Calculated properties

Crystal, Space group, System, Functional, Remark, Result, lab value
Au2SbCuIn2, P-4m2, -, HSE, -, cell volume per atom 22.7 A^3/atom, -
rock-salt ScN, Fm-3m, -1.5% biaxial strain parallel to (110), HSE, without LO-TO splitting, highest Γ-point phonon frequency 357 cm⁻¹, "ScN (Fm-3m): highest zone-centre phonon 340.7 cm⁻¹ (film, spectroscopic ellipsometry)"
NiSrBr6, R-3m, -, PET-MAD-S 1.6 (machine-learned potential), -, GH 7.07 GPa; Young's modulus (Voigt–Reuss–Hill average) 18.69 GPa; elastic stiffness constant C11 15.62 GPa; elastic stiffness constant C12 11.03 GPa; elastic stiffness constant C13 18.36 GPa; elastic stiffness constant C33 71.45 GPa, -
Bi5SbAs3Se3, Cm, -, r²SCAN, -, calculated VBM–CBM gap 0.00 eV, -
InHg2AgSe3S, Cm, -, GGA-PBEsol, -, bulk modulus 46 GPa, -
hafnon (HfSiO4), -, sheared by +3% between the [110] and [001] axes, PET-MAD-S 1.6 (machine-learned potential), -, "Tr(κL)/3 at room temperature 19.90 W m-1 K-1; lattice contribution to the thermal conductivity normal to the c axis at room temperature 18.26 W m-1 K-1; c-axis component of the lattice thermal conductivity tensor at room temperature 23.18 W m-1 K-1; isotopically pure lattice thermal conductivity κ_pure at room temperature, averaged over x, y and z 20.05 W m-1 K-1", "unstrained HfSiO4 (I41/amd): thermal conductivity 13.3 W/(m K) (polycrystal, 97.6% dense, 303 K, laser flash and hot disk), thermal conductivity 11 W/(m K) (polycrystal, 295 K)"
InZn2AgSe4, I-42m, -4.5% biaxial strain parallel to (001), GLLB-SC, -, calculated VBM–CBM gap 1.11 eV, -
In3Al3NP5, P3m1, +1% uniaxial strain along [1-100], LDA, -, calculated VBM–CBM gap 0.00 eV, -
TaNb6Zn, Pm-3, -, r²SCAN, doubtful, EPC constant λ 1.477; mean free path le of conduction electrons at room temperature 1.311 nm, -
Pd3Ti2ZrSi3, P3m1, -, HSE, -, cell volume per atom 17.2 A^3/atom, -
Cs2H2FI3, Fmm2, -, ωB97X, -, calculated smallest valence-to-conduction band gap at the same k-point 8.152 eV, -
SiGe, C2/m, under 2 GPa, HSE, -, cell volume per atom 20.9 A^3/atom, -
Tl2Li3Br5, C2/m, +1% biaxial strain parallel to (001), GGA-PBEsol, -, calculated VBM–CBM gap 3.01 eV, -
hexagonal Pd2Ge, -, +3% biaxial strain parallel to (0001), HSE, -, cell volume per atom 15.0 A^3/atom, -
ScAgO2, P63/mmc, at 16 GPa, GGA-PBEsol, -, cell volume per atom 12.3 A^3/atom, -
Cd2BeTe3, P3m1, -, HSE, -, calculated VBM–CBM gap 1.90 eV, -